Simulation summary

[r2SCAN] CaWO4 in I41/a: V/N = 13 Å3/atom; vs observed: volume = 13.03 Å³/atom (diffraction)
[HSE06] RuNiGaAl in #47, Sn-on-Al substitution (SnAl), sublattice concentration 1/8: DOS within ~0.4 eV of E_F = 0.229 states/eV per atom
[r2SCAN] stannite-type Cu2ZnSnSe4, Zr-on-Sn substitution (ZrSn), sublattice concentration 1/5: lattice parameter along the a axis = 5.700 Å, lattice constant c = 11.37 Å, average bond length at the dopant site (4 nearest neighbors) = 2.561 Å, volume change per atom = -0.135 %
[rSCAN] Rb2CoF6 in #225: max. atomic spin moment m_s = 3.449 μB
[AM05] CaPd2O4 in #88: DOS within ~0.4 eV of E_F = 0.741 states/eV per atom
[r2SCAN] (11-20)-oriented BaPdCuGa surface in #160, 4.4-Å-thick slab: E_surf = 0.8 J m-2
[HSE12s] SrLaRh2N2 in #115: DOS within ~0.4 eV of E_F = 0.302 states/eV per atom
[r2SCAN-L] hexagonal Nb5Ge3: DOS within ~0.4 eV of E_F = 0.730 states/eV per atom
[PBEsol] L12 Au3Cu, Cr-on-Au substitution (CrAu), 16.7% Cr-doped: lattice parameter along the a axis = 3.954 Å, average bond length at the dopant site (12 nearest neighbors) = 2.796 Å, volume change per atom = -1.597 %
[HSE06] H-type La2Si2O7, Y-on-La substitution (YLa) (site 1 of 4), sublattice concentration 1/8: computed largest eigenvalue gap in the neighborhood of the Fermi level = 6.694 eV, computed gap between the highest occupied and lowest unoccupied levels = 6.694 eV
[r2SCAN-L] MgGa2 in #139, Zn-on-Mg substitution (ZnMg), sublattice concentration 1/9 (remark: doubtful: it includes the strain energy of another functional's geometry): substitutional energy = 0.3 eV
[HSE06] Mg2MnCl6 in #12: computed energy band gap = 4.9 eV
[r2SCAN] Cu2CrS4, 2D form: ionization potential = 5.6 eV
[r2SCAN] (110)-oriented Sc4AgZn surface in #123, 4.6-Å-thick slab: E_surf = 1.1 J m-2
[r2SCAN] Ti2In5, (100) film, about 10 Å thick, with Ga for the outermost In: magnetic moment = 0.3 μ_B/atom
[LDA] ordered Ta0.25Nb0.75Ir2 in #1: DOS within ~0.4 eV of E_F = 0.707 states/eV per atom
[r2SCAN] Sc2GaAlN4 in C2/m, neutral N vacancy (next to 2 Al, 1 Ga and 3 Sc), 32-atom cell, from the pure elements: formation enthalpy = 4.2 eV
[HSE06] MoO2, slab cut parallel to the (110) plane, thickness ≈ 10 Å: electron work function = 5.4 eV
[r2SCAN] HfZr2V2N5 in #166, neutral vacant N site (Va(N)) (next to 3 Hf and 3 V), supercell size: 40 atoms, reference: pure elements (remark: doubtful: the cells may be in different spin or electronic states, so their differences needn't come from the stated change): formation enthalpy = 1.2 eV
[PBEsol] SrPdP in #194: lowest ω_opt(Γ) (< 0 if imaginary) = 74.49 cm-1
[LDA] CaCuAs in #109, neutral Cu-on-As antisite defect (CuAs), 30-atom simulation cell: DOS within ~0.4 eV of E_F = 0.320 states/eV per atom
[HSE06] CaZnAs in C2/m, (010) surface, 6.3 Å film: ionization potential = 3.7 eV
[r2SCAN+D3(BJ)] (100)-oriented BeCd2SeTe2 surface in #119, 10.6-Å-thick slab: E_vac − E_CBM = 3.7 eV
[vdW-DF] ordered Hf1.5Ti1.5CN2 in #99: DOS within ~0.4 eV of E_F = 0.307 states/eV per atom